Calculated properties

GGA-PBEsol run on Ge3Si (space group P3m1), uniaxial strain ε = +1.2% along [1-100] finished: mean atomic volume = 22 Å3/atom
GGA-PBE run on Sc2PbHfO6 (space group Pmn21) finished: computed band gap = 3.1 eV
PBE+U run on LaMnF6 (space group P42/mcm) finished: net spin moment = 0.5 μB per atom
PBE+D3 run on lanthanum aluminate (space group Imma), (001) biaxial strain, ε_∥ = -3%, ε_⊥ = 0 finished: computed band gap = 3.6 eV; vs experiment: unstrained LaAlO3 (perovskite, R-3c): band gap = 5.6 eV
GGA-PBE run on Lu4NiAl12 (space group Im-3m) finished: net spin moment = 0.0 μB per atom
r²SCAN+D3(BJ) run on cadmium chloride (space group R-3m) finished: computed minimum direct energy gap = 4.356 eV; vs experiment: band gap = 6.4 eV (single crystal, near-normal-incidence reflectance)
GGA-PBEsol run on CuPt-ordered In2PAs (space group R3m) (remark: without LO-TO splitting) finished: top zone-centre optical mode = 301 cm⁻¹
LDA run on zinc-blende ZnS finished: incompressibility = 82 GPa; vs experiment: bulk modulus = 75.2 GPa (sphalerite, isotropic polycrystal average)